With GGA-PBEsol, we obtain for trigonal CdZn₃Se₃Te in P3m1, no. 156 (+0.75% [11-20] uniaxial strain) an energy relative to the unstrained cell of 0.189 meV/atom and a uniaxial stress, positive in tension of 0.374 GPa.
With GGA-PBEsol, we obtain for VH4O2Cl2 in C2/m (remark: not the ground state) a volume of 12.3 Å³/atom.
With LDA, we obtain for gamma-dimagnesium silicate (+3% [111] uniaxial strain) a volume of 9.3 Å³/atom. As measured, unstrained Mg2SiO4 (Fd-3m) has a volume of 9.36 Å³/atom (diffraction).
With vdW-DF-cx, we obtain for monoclinic NbCdI₄ in C2/m, no. 12 a density of states within about 0.2 eV of the Fermi level of 0.705 states/eV per atom.
Calculations on orthorhombic Ca₂VO₃ in Immm, no. 71 (+0.8% [010] uniaxial strain) with r²SCAN+D3(BJ) yield a net magnetic moment of 0.00 μB/atom.
Calculations on trigonal TiAgAl₃ in P3m1, no. 156 with HSE06 yield a bulk modulus of 92 GPa.
Calculations on trigonal strontium aluminosilicate in P-3, no. 147 with r²SCAN yield a density of 3.036 g/cm³, a mean distance to the nearest neighbour of 1.707 Å, a lattice constant a of 5.200 Å, a lattice constant c of 7.607 Å and a mean distance from the Sr site to its 6 nearest neighbours of 2.602 Å. Experimentally, SrAl2Si2O8 (P-3) has c = 7.56 Å (powder XRD). Experimentally, SrAl2Si2O8 (phase not stated) has a density of 3.12 g/cm³.
With HSE06, we obtain for trigonal CsScMnCl₆ in P312, no. 149 a computed band gap of 4.67 eV.
With HISS, we obtain for MgRh2Al in P4/mmm (remark: without LO-TO splitting) a highest zone-center phonon frequency of 378 cm-1.
Calculations on rhombohedral CaAgSeBr in R-3m, no. 166 (in the unit cell of CaAgSeI) with HSE06+D3 (remark: without LO-TO splitting) yield a highest zone-center phonon frequency of 234 cm-1.
With r²SCAN+rVV10, we obtain for rhombohedral Hf₃Co₄Zn in R-3m, no. 166 a formation energy of -0.34 eV/atom.
Calculations on orthorhombic W₂IrNi in Pmm2, no. 25 (-1.5% [100] uniaxial strain) with PET-OMat-S (machine-learned potential) (remark: without LO-TO splitting) yield a highest zone-center phonon frequency of 222 cm-1.